| crystal | space group | system | observed | theory | remark | highest zone-center phonon [cm⁻¹] |
|---|---|---|---|---|---|---|
| PtCu3Al4 | P4/mmm | - | - | SOGGA | without LO-TO splitting | 385 |
| ordered In0.25Ga0.25Al0.5P | Amm2 | - | - | r²SCAN | without LO-TO splitting | 437 |
| ordered Na0.5Rb0.5SrCl3 | R3 | - | - | PBEsol | without LO-TO splitting | 232 |
| SnB2TiS6 | R-3 | - | - | PET-OMat-S (machine-learned potential) | without LO-TO splitting | 798 |
| Ga4AlBSb6 | P3m1 | - | - | PBEsol | without LO-TO splitting | 546 |
| LiS8 | P-1 | 6 GPa | - | optB88-vdW | without LO-TO splitting | 671 |
| hexagonal molybdenum phosphide | - | +2.25% shear deformation between [11-20] and [1-100] | unstrained MoP (P-6m2): highest zone-centre phonon 409 cm⁻¹ (single crystal, Raman at room temperature) | HSE06 | without LO-TO splitting | 425 |
| Cd2HgSnS4 | Pmm2 | in the unit cell of Cd2HgZnS4 | - | PBEsol | without LO-TO splitting | 334 |
| BiSbSTeSe | Cm | - | - | PET-OMat-S+D3(BJ) (machine-learned potential) | without LO-TO splitting | 234 |
| Ti3SeS5 | R3 | - | - | rVV10 | without LO-TO splitting | 342 |
| AlGe2Sb | I-42d | -0.8% biaxial strain in the (001) plane | - | PBEsol | without LO-TO splitting | 369 |
| In5GaP5Bi | Pmm2 | - | - | PBEsol | without LO-TO splitting | 320 |
| In2AlP2As | P-3m1 | - | - | PET-OMAD-S (machine-learned potential) | without LO-TO splitting | 257 |
| In4P2AsSb | P-4m2 | - | - | r²SCAN | without LO-TO splitting | 310 |
| Rb2ZrCl2I4 | C2/m | - | - | r²SCAN | without LO-TO splitting | 307 |
| Hg3STe2 | Cmc21 | - | - | PET-OMAD-S (machine-learned potential) | without LO-TO splitting | 250 |
| ordered In0.5Al0.5P0.5As0.5 | P3m1 | 1 GPa | - | r²SCAN | without LO-TO splitting | 420 |
| CsRb2Au3 | P4/mmm | - | - | PET-OMat-S (machine-learned potential) | without LO-TO splitting | 87 |
| W2GaP | P4mm | - | - | LDA | without LO-TO splitting | 312 |
| HgHfF6 | R-3 | - | - | r²SCAN | doubtful: it relaxed to a cell whose proportions differ from the given one's by over 8%; without LO-TO splitting | 618 |
| BaPtCu4 | P-6m2 | - | - | HSE06 | without LO-TO splitting | 207 |
| CaCoPtO6 | P312 | on the lattice of CaIrPtO6 | - | PBEsol | without LO-TO splitting | 620 |
| FrPdO2 | Cmcm | - | - | r²SCAN | without LO-TO splitting | 611 |
| GaSiP | R3m | - | - | PBEsol | without LO-TO splitting | 501 |
| tetragonal SRO | I4/mcm | +1% (110) biaxial strain | - | r²SCAN | without LO-TO splitting | 644 |
| ordered Mg0.2Zn0.8 | I4/m | - | - | MACE-MPA-0 (machine-learned potential) | without LO-TO splitting | 215 |
| SnGe | P3m1 | +0.75% biaxial strain in the (11-20) plane | - | MACE-MPA-0+D3(BJ) (machine-learned potential) | without LO-TO splitting | 218 |
| zirconium triselenide | P21/m | uniaxial [010] strain of +1% | unstrained ZrSe3 (monoclinic quasi-1D ZrSe3, P21/m): highest zone-centre phonon 302 cm⁻¹ (300 K, Raman scattering) | HSE06+D3(BJ) | without LO-TO splitting | 310 |
| Cu2ZnY2Se5 | Cm | on the lattice of Cu2ZnIn2Se5 | - | MACE-MPA-0 (machine-learned potential) | without LO-TO splitting | 233 |
| Hf2Nb2CN3 | P4/mmm | - | - | PBEsol | without LO-TO splitting | 636 |
| VNb2Rh3 | P4/mmm | in the unit cell of TaNb2Rh3 | - | PBEsol | without LO-TO splitting | 235 |
| K2PbZnF6 | Fm-3m | - | - | PET-MAD-S 1.6+D3(BJ) (machine-learned potential) | without LO-TO splitting | 507 |